Compound & Space group & System & Theory & Remark & Result & observed \\
\hline
Zr2CS2 & I4/mmm & - & PBE+D3(BJ) & - & mean atomic volume 20 Å³/atom & - \\
infinite-layer CaCoO2 & P4/mmm, #123 & - & SevenNet-l3i5 (machine-learned potential) & - & mean atomic volume 12 Å³/atom & - \\
rhombohedral Na2Nb3S6 & R32, #155 & ε_[0001] = +1%, uniaxial & DFT (PBEsol) & doubtful & electronic DOS in a window of about ±0.4 eV centered on the Fermi energy 0.300 states/eV per atom & - \\
Sc2TaVO8 & I-4 & - & AM05 & - & calculated energy band gap 2.4 eV & - \\
cubic TiS2 & Fd-3m & - & DFT (PBE) & - & a-axis length 9.820 angstrom; calculated density 3.142 g/cc; average nearest-neighbour interatomic distance 2.434 angstrom; shortest S nearest-neighbour distance 2.434 angstrom; maximum distance from S to its first-shell neighbors 2.434 angstrom & TiS2 (C6, P-3m1): density 3.27 g/cm³ \\
orthorhombic Ba2VGaO5 & Ima2, #46 & - & PBE+U & - & E_f -2.7 eV/atom & - \\
hexagonal ordered Ge1.5Si1.5N4 & P-6, #174 & - & DFT (r2SCAN) & doubtful: it includes the strain energy of another functional's geometry & E_f -0.8 eV/atom & - \\
K2HgAs & P63/mmc & - & DFT (PBEsol) & - & electronic DOS in a window of about ±0.2 eV centered on the Fermi energy 0.684 states/eV per atom & - \\
YLaCl6 & P-6 & +3% biaxial strain in the (0001) plane & HSE03 & - & calculated minimum direct band gap 5.091 eV & - \\
ordered Sn0.5Si0.5S0.5Se1.5 & - & two-dimensional (2D) nanosheet, in-plane εxx = εyy = +2.4% & r2SCAN+D3(BJ) & - & calculated energy band gap 0.4 eV & - \\
cadmium(II) fluoride & - & two-dimensional (2D) nanosheet & PBEsol+D3 & - & CBM depth below vacuum 4.9 eV & - \\
AgCu3O2 & R-3m & - & rSCAN & - & calculated minimum direct band gap 1.004 eV & - \\
NiAs-type titanium(II) sulfide & - & ε_[11-20] = -1.5%, uniaxial & LAK & - & calculated energy band gap 0.0 eV & - \\
tetragonal ordered Hf0.5Zr0.5O2 & I4_1/a, #88 & - & DFT (PBEsol) & - & G_VRH 71.58 GPa; E_VRH 191.4 GPa; energy relative to the Pmmn phase 0.020 meV/atom; Poisson's ratio from the Hill-averaged bulk and shear moduli 0.337 & - \\
EuMnO2 & R-3m & +2% biaxial strain in the (0001) plane & MACE-MPA-0 (machine-learned potential) & not the ground state & energy difference ΔE with respect to the unstrained lattice 6.307 meV/atom; ⟨σ∥⟩ (tension positive) 3.530 GPa & - \\
orthorhombic KAs & P2_12_12_1, #19 & at p = 3 GPa & mBJ & - & calculated minimum direct band gap 1.539 eV & - \\
Mn2NiO3 & P-3m1 & - & DFT (PBEsol) & - & calculated energy band gap 0.0 eV & - \\
rhombohedral ordered NaTa0.5Nb0.5O3 & R3, #146 & - & DFT-LDA & - & calculated minimum direct band gap 2.594 eV & - \\
Hf3C2 & P63/mmc & at 6 GPa & rVV10 & - & electronic DOS in a window of about ±0.2 eV centered on the Fermi energy 0.261 states/eV per atom & - \\
rhombohedral InMnF3 & R3m, #160 & - & DFT (PBEsol) & - & elastic stiffness constant C44 22.72 GPa; max. atomic spin moment ms 4.458 μB; Poisson's ratio from the Hill-averaged bulk and shear moduli 0.365; polycrystalline longitudinal sound velocity 4.231 km/s; polycrystalline transverse sound velocity 1.951 km/s; Debye temperature from elastic constants 264.1 K & - \\
stannous oxide & - & two-dimensional (2D) nanosheet & PBE+D3 & - & VBM depth below vacuum 5.3 eV & - \\
NbMo & Cmmm & +1.5% biaxial strain in the (100) plane & DFT (PBEsol) & without LO-TO splitting & highest-frequency Γ mode without LO–TO splitting 239 cm⁻¹ & - \\
rhombohedral zinc germanium nitride & R3m, #160 & at p = 5 GPa & DFT (PBEsol) & without LO-TO splitting & highest-frequency Γ mode without LO–TO splitting 790 cm⁻¹ & ZnGeN2 (Pna21) at ambient pressure: highest zone-centre phonon 785.9 cm⁻¹ (single crystal, polarized micro-Raman) \\
tetragonal In2AsN & P-4m2, #115 & (001) biaxial strain, ε = -2% & DFT (r2SCAN) & - & out-of-plane strain ε⊥ for the (001) orientation 2.658 % & - \\
orthorhombic ruthenium sesquisilicide & - & strained +1.8% in shear between [001] and [100] & DFT (PBEsol) & - & hole eff. mass (directional harmonic avg.) 0.267 m₀; energy difference ΔE with respect to the unstrained lattice 1.473 meV/atom; shearing stress (τ) 1.902 GPa & unstrained Ru2Si3 (orthorhombic, Pbcn): hole mass 7.5 m_e (Hall mobility and Seebeck) \\
α-gallium(III) nitride & - & at p = 10 GPa & DFT-LDA & - & calculated energy band gap 2.4 eV & GaN (2H, P63mc) at ambient pressure: band gap 3.44 eV (direct) \\
Ba3AsPO8 & R3m & +4.5% uniaxial strain along [0001] & DFT (PBE) & - & mean atomic volume 16 Å³/atom & - \\
monoclinic ordered W0.25Mo0.75 & P2/m, #10 & +2.4% strain along [001], no Poisson relaxation & SevenNet-l3i5 (machine-learned potential) & - & energy difference ΔE with respect to the unstrained lattice 10.02 meV/atom; σ_uniaxial (tensile > 0) 8.169 GPa & - \\
monoclinic ordered In0.5GaAl0.5O3 & Cm, #8 & +2% strain along [001], no Poisson relaxation & DFT-LDA & - & calculated energy band gap 1.7 eV & - \\
Ba2SbNbS6 & P-3m1 & - & PET-MAD-S 1.6 (machine-learned potential) & - & E_f -1.4 eV/atom & - \\
trigonal ordered MoS0.75Se0.75Te0.5 & P3m1, #156 & (0001) biaxial strain, ε = +2.4% & PBE+D3(BJ) & - & energy difference ΔE with respect to the unstrained lattice 14.63 meV/atom; ⟨σ∥⟩ (tension positive) 4.939 GPa & - \\
monoclinic Ta6O13 & C2/m, #12 & (001) biaxial strain, ε = +0.8% & DFT (PBE) & - & maximum distance from Ta to its first-shell neighbors 2.179 angstrom; out-of-plane strain ε⊥ for the (001) orientation -0.393 % & - \\